{"formula": "Cu2S", "sg": "P4212", "xc": "r²SCAN+D4", "volume [Å³/atom]": 16, "lab value": "Cu2S (P43212): volume 15.02 Å³/atom (diffraction)"}
{"formula": "Ba3MgTa2O9", "sg": "P-3m1", "xc": "r²SCAN+rVV10", "volume [Å³/atom]": 14, "lab value": "volume 13.65 Å³/atom (diffraction)"}
{"formula": "Mo3Re", "sg": "Pmm2", "xc": "DFT (r2SCAN)", "volume [Å³/atom]": 16}
{"formula": "Pt2CuIn", "sg": "P4/mmm", "xc": "DFT (r2SCAN)", "volume [Å³/atom]": 15}
{"formula": "NiBi6Br", "sg": "Cm", "xc": "DFT (r2SCAN)", "volume [Å³/atom]": 33}
{"formula": "chalcopyrite CuBSe2", "xc": "r²SCAN+rVV10", "volume [Å³/atom]": 17}
{"formula": "TeSe2O6", "sg": "P-3", "xc": "r²SCAN+rVV10", "volume [Å³/atom]": 15}
{"formula": "Cs2Zn(N3)4", "sg": "I-42m", "xc": "DFT (r2SCAN)", "volume [Å³/atom]": 22, "lab value": "Cs2Zn(N3)4 (Pca21): volume 18.53 Å³/atom (diffraction)"}
{"formula": "GeSiCl", "sg": "P-3m1", "xc": "r²SCAN+rVV10", "volume [Å³/atom]": 24}
{"formula": "SrMgAsF", "sg": "P4/nmm", "xc": "DFT (r2SCAN)", "volume [Å³/atom]": 21}
{"formula": "Li2PdAu", "sg": "P4/mmm", "xc": "DFT (r2SCAN)", "volume [Å³/atom]": 14}
{"formula": "LiLaGe2", "sg": "Pnma", "xc": "DFT (r2SCAN)", "volume [Å³/atom]": 22, "lab value": "volume 21.35 Å³/atom (200 K, diffraction)"}